DFT results

Crystal  Symmetry  Functional  Remark  Calculated energy band gap [eV]  measured
TiNbO₃(PO₄)  Pc, #7  r²SCAN  -  2.71  -
Sr₃BeO₄  Pbcm, #57  HSE  -  5.05  -
Be₂GeCN₄  I-4, #82  evGW0  -  5.42  -
Y₃Sb₅O₁₂  I-43m, #217  HSE  -  4.29  -
Sr₄Bi₂O  I4/mmm, #139  HSE  -  1.72  -
LaAcO₂Te  Cmcm, #63  HSE  -  2.90  -
In₄SbP₃  I-42m, #121  evGW0  -  0.99  -
Cu2PdMoTe4  P-42m  r²SCAN  -  0.36  -
MgUHf₂₂O₂₄N₁₆  Pm, #6  r2SCANh  -  2.94  -
K₂Zn₂ZrS₅  C2/m, #12  r²SCAN  -  0.85  -
CuMgHgInS4  I-4  HSE  -  1.61  -
La₂SnO  P2₁/c, #14  HSE  -  0.00  -
Li2LaMg12InS16  P4/mmm  r²SCAN  -  3.12  -
TlCu7Pd24S14  Cm  HSE  -  0.00  -
NaAlSi₂As₄  I-4, #82  HSE  -  1.36  -
Cd₃I₅  C2/m, #12  r2SCANh  -  2.86  -
Bi₁₂TiO₂₀  I23, #197  HSE  -  3.53  band gap = 3.1 eV (optical absorption edge)
Pm31ZnN31S  Cm  HSEsol  4f levels left out  0.90  -
ZnSnP₂  Cm, #8  HSE  -  1.12  ZnSnP2 (chalcopyrite, I-42d): band gap = 1.66 eV (at Γ)
Na2ThN2  P-3m1  HSE  -  2.86  -
Ge₃SiO₈  Cmmm, #65  DD-r2SCANH with spin-orbit coupling  -  5.84  -
Bi₇CuIn₄Ta₃ReO₂₈  P1, #1  HSE  -  1.62  -
K2BiSbTe4  R-3m  r2SCAN+rVV10  -  1.01  -
tetragonal BaCN₂  -  HSE  -  3.86  -
Mg₃In₂AlP₃Se₃  Pmn2₁, #31  HSE  -  2.60  -
MgCd7Zn24Te31S  R3m  HSEsol  -  1.95  -
Rb₂Ga₂Se₃  C2/m, #12  r2SCAN+rVV10  -  1.59  -
Ti₂₉N₃₀  P-1, #2  r²SCAN  -  0.00  -
Ac₂Te₃  Pnma, #62  r2SCAN+rVV10  -  0.66  -
Ag₂RuNbO₆  C2, #5  r²SCAN  -  0.38  -
InGa₅Se₄S₂  Cm, #8  HSE  -  2.13  -
TlBiO₃  Pna2₁, #33  HSE  -  2.55  -